Ta5Pt (C2/m), +1.5% biaxial strain in the (100) plane
functional: PBEsol
atomic volume: 17.4 Å3/atom

γ-H4NBr (P4/nmm), -0.75% uniaxial strain along [100]
functional: r2SCAN+D3(BJ)
atomic volume: 10.8 Å3/atom
expt.: unstrained H4NBr (P4/nmm): volume 11.70 Å³/atom (diffraction)

Ta5Mo3 (Im-3m)
functional: r2SCAN-L
atomic volume: 17.2 Å3/atom

orthorhombic MgO$_5$TiZr (Cmc2$_1$)
functional: rigid-ion Morse (force field)
atomic volume: 12.7 Å3/atom

CsSiS3 (P-1)
functional: PBEsol
atomic volume: 27.4 Å3/atom

trigonal ordered Ba$_{0.5}$Sr$_{0.5}$AgP (P$\bar{3}$m1)
functional: vdW-DF2
atomic volume: 27.2 Å3/atom

tetragonal I$_2$K$_2$LiORb (I4mm)
functional: SevenNet-l3i5 (machine-learned potential)
atomic volume: 34.6 Å3/atom

tetragonal ordered Sc$_{0.25}$In$_{0.25}$Al$_{0.5}$N (P$\bar{4}$m2), +2.4% (001) biaxial strain
functional: PET-OMat-S (machine-learned potential)
atomic volume: 13.1 Å3/atom